DFT results

Within PET-OMat-S (machine-learned potential), Ta$_3$Ag (Cmmm) (pressurized to 8 GPa) is found to have a V/N of 17 Å3/atom. Mg4Bi2O (I4/mmm) was studied in SevenNet-0 (machine-learned potential), where its V/N equals 22 Å3/atom. Li$_2$Ba$_7$Sn$_2$P$_{12}$O$_{40}$ (P$\bar{1}$) was studied in r²SCAN+rVV10, where its V/N equals 14 Å3/atom. Within MACE-MPA-0 (machine-learned potential), Mg2DyIn3 (Cmmm) is found to have a V/N of 24 Å3/atom. C$_{16}$H$_{12}$N$_8$Se$_2$ (P$\bar{1}$) was studied in r²SCAN+D3(BJ), where its V/N equals 11 Å3/atom. Within r²SCAN+rVV10, VPb$_2$ (P6$_2$22) (remark: not the ground state) is found to have a V/N of 24 Å3/atom. Within SevenNet-0 (machine-learned potential), Hf$_3$Mn$_2$Pd (P4/mmm) (+1% equibiaxial strain in (110)) is found to have a V/N of 17 Å3/atom. Within rev-vdW-DF2, TiMo$_3$Se$_6$Te$_2$ (Imm2) (+0.75% equibiaxial strain in (010)) is found to have a V/N of 22 Å3/atom. HfZr3P4 (P-3m1) (P-3m1 order with 5% unlike pairs) was studied in DFT (PBEsol), where its V/N equals 18 Å3/atom. W2TiSe6 (P-6m2) was studied in r²SCAN+rVV10, where its V/N equals 22 Å3/atom. RbMgCuTe2 (I-4m2) was studied in HSE06 hybrid DFT, where its V/N equals 31 Å3/atom. Within HSE06 hybrid DFT, FeSnPb (Ima2) (ISPIN = 1) is found to have a V/N of 19 Å3/atom. silver tetrachloroaurate (C2/m) (under uniaxial strain of +1.5% in the [001] direction) was studied in HSE06+D3, where its V/N equals 28 Å3/atom. In the lab, unstrained AgAuCl4 (C2/c) shows a volume of 24.88 Å³/atom (diffraction). Within GFN1-xTB (tight binding), Ga$_4$NAs$_2$P (R3m) (pressurized to 7.5 GPa) is found to have a V/N of 19 Å3/atom. Within DFT (PBEsol), CeLi$_2$In (P4/mmm) is found to have a V/N of 20 Å3/atom. W$_4$Ni (I4/m) was studied in SevenNet-l3i5 (machine-learned potential), where its V/N equals 15 Å3/atom. PdZrF$_6$ (R$\bar{3}$) (pressurized to 1.5 GPa) was studied in PET-MAD-S 1.6 (machine-learned potential), where its V/N equals 14 Å3/atom. Within DFT (PBEsol), WRe$_4$Al (F$\bar{4}$3m) is found to have a V/N of 16 Å3/atom. Within PET-OMat-S (machine-learned potential), YTi$_2$N$_3$ (I4/mmm) is found to have a V/N of 11 Å3/atom. Within DFT (PBEsol), La$_2$Cu$_4$GeSb$_3$ (P$\bar{4}$m2) is found to have a V/N of 20 Å3/atom. Fe$_6$CoMn$_2$Ni$_3$ (P4mm) was studied in PET-OMat-S (machine-learned potential), where its V/N equals 11 Å3/atom. Within SCAN, Ca3PClBr2 (P4/mmm) is found to have a V/N of 28 Å3/atom. Pb$_4$SSe$_3$ (Cmmm) was studied in r²SCAN+rVV10, where its V/N equals 28 Å3/atom. Cs3SbO4 (Imm2) was studied in DFT (PBEsol) (remark: doubtful: two programs disagree under PBEsol), where its V/N equals 26 Å3/atom.